Simulation summary

## trigonal F6 Mg1 Zn2 (space group P-31m), at 4 gigapascals
r2SCAN meta-GGA results
calculated Eg^dir: 5.784 eV

## tetragonal As4 Ge2 Hg1 Mg1 (space group I-4), +2.4% uniaxial deformation along [001], cell otherwise fixed
r2SCANh results
calculated Eg^dir: 0.691 eV
strain energy: 3.660 meV atom⁻¹
σ (uniaxial, tension positive): 1.957 GPa

## orthorhombic Pb1 S4 Sr3 (space group Pmmm)
QSGW results
calculated Eg^dir: 3.798 eV

## trigonal Bi4 Mg5 Sr1 (space group P-3m1)
HSE06 hybrid DFT results
calculated Eg^dir: 0.629 eV

## cubic beryllium peroxide (space group Pa-3), +2% biaxial (001) strain at constant perpendicular cell length
r2SCAN+D3(BJ)-ATM results
calculated Eg^dir: 4.967 eV

## tetragonal Ag2 Ba1 O2 (space group I41/amd)
PBEsol+U results
calculated Eg^dir: 1.773 eV

## Na2GeN2 (space group I4/mmm), -1.5% biaxial strain in the (100) plane
HSEsol results
calculated Eg^dir: 1.597 eV
strain energy: 3.098 meV atom⁻¹
mean in-plane normal stress in the tension-positive convention: -2.105 GPa

## rhombohedral Cd4 Mg3 Se2 Te5 (space group R3m), fixed Hg4Mg3Se2Te5 cell
revPBE0 results
calculated Eg^dir: 2.175 eV

## orthorhombic Ag2 Se2 Sn1 Te1 (space group Cmc21)
v2-sregTM results
calculated Eg^dir: 0.197 eV

## triclinic Ga2 S1 Se1 Te2 Zn1 (space group P1), under biaxial strain of -2% in the (100) plane
WC results
calculated Eg^dir: 1.218 eV

## rhombohedral Ga5 In2 P7 (space group R3m)
HSE06 hybrid DFT results
calculated Eg^dir: 1.844 eV

## chalcopyrite zinc tin diarsenide (space group I-42d)
r2SCAN+D3(BJ) results
calculated Eg^dir: 0.328 eV
measured: band gap 0.7 eV

## monoclinic Ba1 Cd1 O6 Sr1 Te1 (space group Cm), fixed BaSrZnTeO6 cell
RS-DDH results
calculated Eg^dir: 4.417 eV

## trigonal Cl6 Cs1 In1 Pb1 (space group P312), -0.8% axial strain in the [11-20] direction
HSE06 hybrid DFT results
calculated Eg^dir: 4.813 eV
strain energy: 0.078 meV atom⁻¹
σ (uniaxial, tension positive): -0.082 GPa

## trigonal Al1 In1 N2 (space group P3m1), under biaxial strain of +1% in the (11-20) plane
evGW0@r2SCAN results
calculated Eg^dir: 1.984 eV
measured: Al0.5In0.5N (alloy, wurtzite, P63mc): optical gap 2.56 eV (film, sputtered on sapphire, degenerate n-type 10^20-10^21 cm-3, Burstein-Moss shifted)

## trigonal Cu2 La1 O4 Y1 (space group P-3m1)
r2SCAN meta-GGA results
calculated Eg^dir: 2.940 eV

## w-boron nitride (space group P63mc)
HISS results
calculated Eg^dir: 11.05 eV
measured: BN (hexagonal (layered), P63/mmc): smallest direct gap 6.42 eV (film, 300 K, photocurrent excitation spectroscopy)

## SiS2 (space group C2221)
GW (G₀W₀@PBEsol) results
calculated Eg^dir: 4.087 eV

## rhombohedral O6 Sb2 Sn1 Sr1 (space group R3), +4.5% axial strain in the [0001] direction
HSE06 hybrid DFT results
calculated Eg^dir: 4.404 eV

## YSF (space group Pnma), -2% biaxial strain in the (001) plane
M08-SO results
calculated Eg^dir: 6.890 eV

## orthorhombic Cd1 Se3 Te2 Zn4 (space group Imm2)
MVS results
calculated Eg^dir: 2.163 eV

## alpha-elemental boron, under biaxial strain of +2.4% in the (0001) plane
HSE06 hybrid DFT results
calculated Eg^dir: 3.010 eV
measured: B (amorphous): smallest direct gap 1.38 eV (film, from spectral dependence of imaginary permittivity, optical constants)

## GaAl2As2Bi (space group I-4m2)
r2SCAN meta-GGA results
calculated Eg^dir: 0.705 eV

## orthorhombic silicon(II) sulfide (space group Cmc21), +3% biaxial (010) strain at constant perpendicular cell length
HSE06+D3(BJ) results
remark: doubtful
calculated Eg^dir: 0.746 eV